First-principles data

| compound | symmetry | case | theory | remark | valence band maximum below the vacuum level [eV] | observed |
|---|---|---|---|---|---|---|
| trigonal HgCd2S2Se(11-20) surface | P3m1, No. 156 | 8.4 Å thick film | GGA-PBEsol | - | 5.72 | - |
| trigonal ordered Mg0.5Cd0.5Te(11-20) surface | P3m1, No. 156 | 9.2 Å thick film | PBE0@PBE | - | 6.48 | - |
| monoclinic ordered Mg0.4Cd0.4Hg0.2Te0.2Se0.8(100) surface | C2, No. 5 | 4.8 Å thick film | optB88-vdW | - | 5.84 | - |
| CaCdI4 | P2/m | sheet, 3 layers | PBE+D3 | - | 6.33 | - |
| rhombohedral Al2O3(11-20) surface | R3m, No. 160 | 9.1 Å thick film | GGA-PBE | - | 6.69 | - |
| ScAlN2 | P4/mmm | (110) surface, 12.9 Å film | r²SCAN | - | 3.75 | - |
| trigonal ordered In0.5Al0.5P0.5Sb0.5(11-20) surface | P3m1, No. 156 | 8.5 Å thick film | GGA-PBE | - | 4.86 | - |
| SiO2 | C2221 | (110) surface, 8.8 Å film | HSE06@PBE | - | 8.34 | SiO2 (amorphous): ionisation energy = 9.4 eV |
| vacancy-ordered double perovskite Cs2SnI6(111) surface | - | 7.0 Å thick film | HSE06@PBE | - | 6.41 | Cs2SnI6 (Fm-3m): ionisation energy = 5.92 eV (approximate value, X-ray photoelectron spectroscopy) |
| tetragonal HfO2(100) surface | P4_2/nmc, No. 137 | 8.9 Å thick film | GGA-PBE | - | 5.08 | - |
| A-type Sc2O3(0001) surface | - | 16.7 Å thick film | GGA-PBEsol | - | 6.95 | - |
| orthorhombic ordered Si0.5Sn0.5(100) surface | Ama2, No. 40 | H-capped slab of thickness 6.3 Å | WC | - | 4.68 | - |
| In2AlP2As | P3m1 | (11-20) surface, 4.2 Å film | rev-vdW-DF2 | - | 5.65 | - |
| rutile GeO2(100) surface | - | 11.2 Å thick film | r²SCAN | - | 8.82 | - |
| W2Se3Te | C2/m | sheet, 2 layers | rev-vdW-DF2 | - | 4.75 | - |
| Bi2Te2Se | - | sheet | DFT-LDA | doubtful | 5.64 | - |
| ordered WSe0.5Te1.5 | - | atomically thin sheet | GGA-PBEsol | doubtful | 4.50 | - |
| trigonal Ga2NP(11-20) surface | P3m1, No. 156 | 7.1 Å thick film | GGA-PBE | - | 5.35 | - |
| tetragonal MgTaNbO6(100) surface | P4_2nm, No. 102 | 7.2 Å thick film | GGA-PBE | - | 7.92 | - |
| monoclinic ordered In0.75Ga0.25P0.5As0.5(010) surface | Cm, No. 8 | 4.2 Å thick film | GGA-PBEsol | - | 5.28 | - |
| α-GeSe | Pnma, No. 62 | atomically thin sheet, 4-layer | DFT-LDA | - | 4.78 | GeSe (orthorhombic layered, Pnma): ionisation energy = 5.48 eV (XPS) |
| beta-TaNO | P21/c | (010) surface, 7.6 Å film | HSE06@PBE | - | 4.07 | - |
| In3Ga3Se4Te2 | Cm | sheet, 1 layer | PBE+D3(BJ) | - | 5.51 | - |
| 2H delafossite CuAlO2(11-20) surface | - | 5.7 Å thick film | GGA-PBEsol | - | 4.77 | - |